Simulation summary

lithium niobate-type MgTiO₃ (-1% uniaxial strain along [11-20]) was studied in DFT-r2SCAN, where its softest optical mode frequency at q = 0 (negative if unstable) equals 251.1 cm^-1, its ε∞ (isotropic average) equals 4.690 and its orientationally averaged refractive index in the long-wavelength limit equals 2.166. When unstrained MgTiO3 (geikielite (hexagonal), R-3) is measured, the refractive index is 2.19 (mean index).
Within DFT-PBEsol, TaIrPtZn (No. 119) is found to have a Debye temperature (elastic) of 313.2 K.
Within DFT-PBEsol, Li₂ZnSnSeTe₃ (No. 8) is found to have a K0 of 31 GPa.
Mg₂PtAg (No. 225) was studied in WC+SOC, where its density of states within about 0.2 eV of the Fermi energy equals 0.318 states/eV per atom and its average Fermi velocity equals 10.06 10⁵ m/s.
SrCaPt₃Zn (No. 160) (+1.5% uniaxial strain along [1-100]) was studied in MACE-MPA-0 (machine-learned potential) (remark: without LO-TO splitting), where its top zone-centre optical mode equals 200 cm^-1.
Si₂Te₃S (No. 5) was studied in PET-MAD-S 1.6 (machine-learned potential), where its G_Hill equals 13.98 GPa, its E_Hill equals 34.48 GPa, its highest phonon frequency at q = 0 for the cell used in the calculation equals 464.2 cm^-1, its ΔE_mix vs. I4̄2d SiS₂ and I4̄2d SiTe₂ equals 28.62 meV per atom, its polycrystalline Poisson's ratio ν (Hill average) equals 0.233 and its vL (polycrystal) equals 3.105 km/s.
Cs₂Rb₂OIBr (No. 107) was studied in DFT-PBEsol, where its isotropic aggregate VS equals 1.128 km/s and its Debye temperature (elastic) equals 109.9 K.
Within MACE-MPA-0 (machine-learned potential), BaZnGe (P63/mmc) (+2.4% biaxial strain in the (0001) plane) is found to have a mean atomic volume of 29.2 A^3/atom. In experiments on unstrained BaZnGe (P63/mmc), the volume is 27.68 Å³/atom (diffraction).